First-principles data

| crystal | space group | system | functional | remark | result | measured |
|---|---|---|---|---|---|---|
| trigonal TiCoSi | P31m | Bi incorporated on the Si sublattice (next to 3 Co and 6 Ti), 1 in 9 | PBE+rVV10L | - | electronic DOS in a window of about ±0.4 eV centered on the Fermi energy 0.784 states/eV per atom | - |
| trigonal tellurium | P3121 | substitutional I atom, 1 in 27 | LDA | doubtful: it includes the strain energy of another functional's geometry | substitution energy -0.2 eV | - |
| trigonal BAl3P2As2 | P3m1 | neutral antisite As on the Al sublattice (next to 4 As), 32-atom cell | r2SCAN | - | average outward displacement of the defect's nearest neighbors 0.119 Å; maximum host-atom displacement 0.124 Å | - |
| CuNi3Sn2 | - | (001)-oriented film, about 13 Å thick ({001} on the underlying tetragonal axes) | revPBE | - | electronic DOS in a window of about ±0.2 eV centered on the Fermi energy 0.753 states/eV per atom | - |
| anatase hafnium(IV) oxide(100) | - | 8.0 Å film | PBE | - | surface energy 1.0 J m⁻² | - |
| tungsten(IV) sulfide | - | atomically thin sheet | PBEsol | - | computed electronic band gap 1.9 eV | - |
| tetragonal CuIr2S4 | I41/amd | - | PBE | - | lattice parameter along the a axis 7.023 Å; c-axis lattice parameter 9.932 Å | a = 6.864, c = 10.026 Å (10 K, diffraction) |
| monoclinic K4AgAuBiSb | Cm | - | PBEsol | doubtful: it includes the strain energy of another functional's geometry | formation energy referenced to the C2/m phases of K4AgAuSb2 and K4AgAuBi2 0.790 meV per atom | - |
| tetragonal CuSnO2 | P4mm | - | PBE+D3(BJ) | - | electronic DOS in a window of about ±0.2 eV centered on the Fermi energy 0.445 states/eV per atom; mean Fermi velocity ⟨v_F⟩ 3.187 10⁵ m/s | - |
| Sn2SiGe3 | Cm | (010) surface, 6.3 Å film, hydrogen-capped | SevenNet-l3i5 (machine-learned potential) | - | surface energy referenced to the bulk and molecular H2 0.540 J m⁻² | - |
| tetragonal Y2TiAlN4 | P-42m | - | PBE | doubtful: it includes the strain energy of another functional's geometry | formation energy -1.3 eV/atom | - |
| orthorhombic Fe2Co(100) | Fmmm | 5.6 Å film | PBEsol | - | net magnetization 2.4 Bohr magnetons per atom | - |